| compound | symmetry | case | experimental value | theory | cell volume per atom [A^3/atom] |
|---|---|---|---|---|---|
| Er2CuAl | P4/mmm | - | - | DFT-r2SCAN | 21.2 |
| CuVTi | P4/nmm | - | - | DFT-r2SCAN | 14.0 |
| Fe3B4 | Immm | no spin | - | DFT-r2SCAN | 7.5 |
| NiZnSn | F-43m | - | - | DFT-r2SCAN | 16.9 |
| Fe15CoRb16F48 | Fmmm | - | - | r2SCAN+U | 14.5 |
| Co3Fe4 | R-3m | - | - | DFT-r2SCAN | 11.4 |
| Suzuki-type MgLi6Br8 | Fm-3m | - | - | r2SCAN+rVV10 | 21.5 |
| La3O3Se | C2/m | - | - | DFT-r2SCAN | 21.8 |
| Ba4Ga2O7 | P21/c | - | volume = 17.47 Å³/atom (diffraction) | DFT-r2SCAN | 17.5 |
| BaPd2Bi | Pnma | - | - | DFT-r2SCAN | 25.6 |
| MgLi4Si | P6/mmm | - | - | DFT-r2SCAN | 16.0 |
| Rb2NaSO6H3 | R3 | spin-restricted | - | DFT-r2SCAN | 11.8 |
| Rh3Dy2Si | R-3m | - | - | DFT-r2SCAN | 17.0 |
| Co7ZnSi16 | Fm-3m | - | - | DFT-r2SCAN | 12.8 |
| α-MoNiO4 | - | - | - | DFT-r2SCAN | 12.1 |
| Al2SrO4 | Cmcm | - | Al2SrO4 (P21): volume = 13.71 Å³/atom (diffraction) | DFT-r2SCAN | 10.3 |
| PtIn | P63/mmc | - | - | DFT-r2SCAN | 20.3 |
| Y3Pd2Ag3 | Cmcm | - | - | r2SCAN+rVV10 | 21.3 |
| Ho2CdS4 | Fd-3m | - | - | DFT-r2SCAN | 25.1 |
| ZnPSeS2 | C2/m | - | - | r2SCAN+D4 | 21.1 |
| Al4Mn13Bi2Si2O28 | C2/m | - | - | r2SCAN+U | 11.8 |
| ZrMn7Ba16O32 | C2/m | - | - | r2SCAN+U | 14.9 |
| ZrSbH | P-6m2 | - | - | DFT-r2SCAN | 16.4 |
| PtOs3 | I4/mmm | - | - | DFT-r2SCAN | 14.3 |
| La3Pd2Tl3 | P-62m | - | - | r2SCAN+rVV10 | 26.5 |
| Pd2AgSe4 | P2/m | - | - | r2SCAN+rVV10 | 21.8 |
| Sr16TiV7O32 | P4/mmm | - | - | r2SCAN+U | 13.3 |
| GaMgAgTe3 | Cm | - | - | r2SCAN+rVV10 | 31.3 |
| Zr3NaN4 | R-3m | - | - | DFT-r2SCAN | 12.7 |
| Zn15AgO12S4 | Cm | - | - | DFT-r2SCAN | 13.7 |
| ordered Ga0.5Al0.5Sb | R3m | - | - | HSE06+D3 | 27.9 |
| SrHg7Zn24Se32 | Cm | - | - | HSEsol | 24.0 |